{"formula": "Ga2PAs (001)", "sg": "C2/m", "case": "6.7 Å film", "xc": "PBEsol", "CBM depth below vacuum [eV]": 4.45}
{"formula": "Zn4S3Se (11-20)", "sg": "P3m1", "case": "9.5 Å film", "xc": "HSE06@PBE", "CBM depth below vacuum [eV]": 3.05}
{"formula": "As", "sg": "Cmce", "case": "sheet, 1 layer", "xc": "optB88-vdW", "CBM depth below vacuum [eV]": 3.97}
{"formula": "wurtzite indium phosphide (10-10)", "sg": "P6_3mc", "case": "3.6 Å film", "xc": "PBEsol", "CBM depth below vacuum [eV]": 3.56, "expt.": "InP (zincblende, F-43m): electron affinity 4.38 eV"}
{"formula": "TlGaPAs", "sg": "P3m1", "case": "(11-20) surface, 10.2 Å film", "xc": "PBE", "CBM depth below vacuum [eV]": 4.20}
{"formula": "GeBi2Te4", "sg": "R-3m", "case": "2D sheet, 1 layer", "xc": "LDA", "CBM depth below vacuum [eV]": 4.30}
{"formula": "SnGe3 (11-20)", "sg": "R3m", "case": "4.2 Å film, hydrogen-capped", "xc": "LDA", "CBM depth below vacuum [eV]": 3.31}
{"formula": "Al2GeSiO7 (010)", "sg": "Cm", "case": "7.8 Å film", "xc": "PBEsol", "CBM depth below vacuum [eV]": 4.52}
{"formula": "Sb3GaSeS3Te2", "sg": "Cm", "case": "sheet, 1 layer", "xc": "PBEsol+D3(BJ)", "remark": "doubtful", "CBM depth below vacuum [eV]": 4.96}
{"formula": "zinc oxide (10-10)", "case": "5.7 Å film", "xc": "HSE06@PBE", "CBM depth below vacuum [eV]": 4.44, "expt.": "electron affinity 4.6 eV (single crystal, (10-10) face, sputtered and annealed, extrapolated to time zero after annealing, ARUPS)"}
{"formula": "AlScN2", "case": "(110)-cut slab, about 8 Å thick ({100} on the underlying cubic axes), with Ga for the outermost Sc", "xc": "RPBE", "CBM depth below vacuum [eV]": 3.36}
{"formula": "kawazulite (Bi2SeTe2)", "case": "2D sheet, 1 layer", "xc": "PBE+D3(BJ)", "CBM depth below vacuum [eV]": 4.47}
{"formula": "rhombohedral Bi2Te3", "sg": "R-3m", "case": "sheet, 1 layer", "xc": "r2SCAN", "CBM depth below vacuum [eV]": 4.31, "expt.": "Bi2Te3 (R-3m): electron affinity 5.2 eV"}
{"formula": "Ti2ZrHfO8 (100)", "sg": "Imm2", "case": "10.1 Å film", "xc": "SCAN", "CBM depth below vacuum [eV]": 5.41}
{"formula": "lanthanum tantalate (100)", "sg": "I-4m2", "case": "8.0 Å film", "xc": "PBEsol", "CBM depth below vacuum [eV]": 2.54}
{"formula": "PtZrGe (110)", "sg": "F-43m", "case": "4.3 Å film", "xc": "PBE", "CBM depth below vacuum [eV]": 3.87}
{"formula": "HZO (110)", "sg": "I4_1/a", "case": "5.4 Å film", "xc": "PBEsol", "CBM depth below vacuum [eV]": 2.44}
{"formula": "V2ZrO6H2", "sg": "P-3m1", "case": "2D sheet, 1 layer", "xc": "LAK", "CBM depth below vacuum [eV]": 4.82}
{"formula": "Cs2SnI6", "sg": "Fm-3m", "case": "(111) surface, 13.3 Å film", "xc": "HSE03", "CBM depth below vacuum [eV]": 5.26}
{"formula": "theta-aluminum oxide (100)", "sg": "C2/m", "case": "17.2 Å film", "xc": "PBE+D3", "CBM depth below vacuum [eV]": 2.50, "expt.": "Al2O3 (amorphous): electron affinity 3 eV"}
{"formula": "GaInSb2 (11-20)", "sg": "P3m1", "case": "4.5 Å film", "xc": "HSEsol", "CBM depth below vacuum [eV]": 3.66}
{"formula": "alpha-tin (110)", "case": "4.7 Å film, hydrogen-capped", "xc": "LDA", "CBM depth below vacuum [eV]": 3.99}
{"formula": "Ga2BAs3 (100)", "sg": "Imm2", "case": "5.7 Å film", "xc": "PBE", "CBM depth below vacuum [eV]": 4.78}
{"formula": "Cu3AlIn2O6", "sg": "C2/m", "case": "(010) surface, 4.7 Å film", "xc": "r2SCAN", "CBM depth below vacuum [eV]": 3.73}
{"formula": "BiLiCl4", "sg": "C2/m", "case": "2D sheet, 1 layer", "xc": "LDA", "CBM depth below vacuum [eV]": 4.76}
{"formula": "GeSiN2O", "sg": "P21", "case": "(001) surface, 14.4 Å film", "xc": "LDA", "CBM depth below vacuum [eV]": 4.03}
{"formula": "lead(II) bromide", "sg": "P6_3mc", "case": "2D sheet, 2 layers", "xc": "rev-vdW-DF2", "CBM depth below vacuum [eV]": 4.46}
{"formula": "TiGeO4 (010)", "sg": "Cmmm", "case": "12.9 Å film", "xc": "PBEsol", "CBM depth below vacuum [eV]": 6.42}
{"formula": "SnPbSSe (11-20)", "sg": "R3m", "case": "8.4 Å film", "xc": "revPBE", "CBM depth below vacuum [eV]": 3.40}
{"formula": "Ga2SrH2 (11-20)", "sg": "P-3m1", "case": "4.4 Å film", "xc": "WC", "CBM depth below vacuum [eV]": 3.02}
{"formula": "Al2InAsSb2 (11-20)", "sg": "P3m1", "case": "4.4 Å film", "xc": "PBE", "CBM depth below vacuum [eV]": 3.68}
{"formula": "SnPtS4", "sg": "C2/m", "case": "sheet, 1 layer", "xc": "r²SCAN+D3(BJ)", "CBM depth below vacuum [eV]": 4.92}